First-principles data

At the HSE06+D3 level, wolframite-type MgWO₄ shows a calculated direct gap Eg^dir of 5.07 eV. Experimentally, it has an optical gap of 4.17 eV (at an unstated temperature, by ultraviolet–visible spectroscopy, on a sample made by solid-state reaction).
At the G0W0@PBE level, Rb₅Li₆B₁₁O₂₂ [C2] (r2SCAN-optimized structure) shows a calculated direct gap Eg^dir of 7.67 eV.
At the r²SCAN+D3 level, tetragonal Ru₂Ge₃ shows a calculated direct gap Eg^dir of 0.44 eV. Experiment gives it a band gap of 0.34 eV (tetragonal (high-temperature), high-temperature phase, from resistivity, resistivity vs temperature).
According to DFT (r2SCAN), TeCl4 [C2/c] has a calculated direct gap Eg^dir of 3.40 eV.
According to G0W0@r²SCAN, CdI2-type CoBr₂ (at the r2SCAN+U+rVV10 geometry) has a calculated direct gap Eg^dir of 2.97 eV. Measurements on CoBr2 (P-3m1) find a band gap of 3.0 eV (film, 1 layer, scanning tunnelling spectroscopy).
According to CAM-B3LYP, CdMoTeO₆ [P4̄2₁m] (structure relaxed with r2SCAN+rVV10) has a calculated direct gap Eg^dir of 7.41 eV. When it is measured, the band gap is 3.59 eV (tetragonal).
According to hybrid DFT (HSE06), Y₂Mo₄O₁₅ [P2₁/c] has a calculated direct gap Eg^dir of 5.03 eV.
According to DFT (r2SCAN), BaSnS₂ [P2₁/c] has a calculated direct gap Eg^dir of 2.02 eV. Measurements on it find a band gap of 2.4 eV (monoclinic).
According to evGW0, Te-I (structure relaxed with r2SCAN+rVV10) has a calculated direct gap Eg^dir of 0.58 eV. Experimentally, it has a band gap of 0.33 eV (298 K).
At the r²SCANh level, Cs₂CdSn₃Se₈ [P2₁2₁2₁] (structure relaxed with r2SCAN+rVV10) shows a calculated direct gap Eg^dir of 2.07 eV. When it is measured, the band gap is 2.16 eV (orthorhombic).
According to vdW-DF-cx, TlGaTe₂ [I4/mcm] has a calculated direct gap Eg^dir of 0.30 eV.
At the B3LYP level, orpiment (As₂S₃) [P2₁/c] (remark: it relaxed far from the starting structure) shows a calculated direct gap Eg^dir of 3.69 eV. When As2S3 (phase not stated) is measured, the smallest direct gap is 2.9 eV (single crystal, optical absorption and reflectivity).
According to r²SCAN+D3, (NH4)6Sb4(SO4)3F12 [P3] has a calculated direct gap Eg^dir of 4.63 eV.
At the r²SCANh level, pyrite-type MnSe₂ (r2SCAN-optimized structure) shows a calculated direct gap Eg^dir of 1.73 eV.
At the HISS level, Li₂In₂GeS₆ [Cc] (r2SCAN-optimized structure) shows a calculated direct gap Eg^dir of 3.57 eV. As measured, Li2In2GeS6 (Cc) has a band gap of 3.45 eV.
At the r²SCANh level, CdSc2S4 [Fd-3m] shows a calculated direct gap Eg^dir of 1.97 eV. When it is measured, the optical gap is 2.3 eV (spinel, optical absorption).
At the hybrid DFT (HSE06) level, diamond-cubic Ge [Fd3̄m] (r2SCAN-optimized structure) shows a calculated direct gap Eg^dir of 0.77 eV.
At the r²SCAN0 level, D-type Er₂S₃ (r2SCAN-optimized structure) (remark: 4f levels left out) shows a calculated direct gap Eg^dir of 3.23 eV. As measured, Er2S3 (P21/m) has a band gap of 2.58 eV (monoclinic, single crystal).
According to LC-ωPBE, K₂Hg₃Sn₂S₈ [Aea2] (structure relaxed with r2SCAN+rVV10) has a calculated direct gap Eg^dir of 7.85 eV.
At the hybrid DFT (HSE06) level, delta-NaAsSe₂ (structure relaxed with r2SCAN+rVV10) shows a calculated direct gap Eg^dir of 1.65 eV. Experiment gives NaAsSe2 (gamma, monoclinic Pc) a band gap of 1.87 eV (powder, 300 K, diffuse reflectance).
At the hybrid DFT (HSE06) level, rock-salt NaCl [Fm3̄m] shows a calculated direct gap Eg^dir of 6.45 eV. In the lab, it shows a band gap of 8.5 eV (rock-salt, approximate).
At the DD-r²SCANH with spin-orbit coupling level, ordoñezite (ZnSb₂O₆) (r2SCAN-optimized structure) shows a calculated direct gap Eg^dir of 3.83 eV. Measurements on ZnSb2O6 (P42/mnm) find a band gap of 3.35 eV (powder, UV-vis diffuse reflectance).
At the PBE+D3 level, chalcopyrite ZnSnP₂ [I4̄2d] shows a calculated direct gap Eg^dir of 0.86 eV. Measurements on it find a band gap of 1.45 eV (298 K).
According to HSEsol, KSb [P21/c] has a calculated direct gap Eg^dir of 1.23 eV. As measured, it has a band gap of 0.9 eV.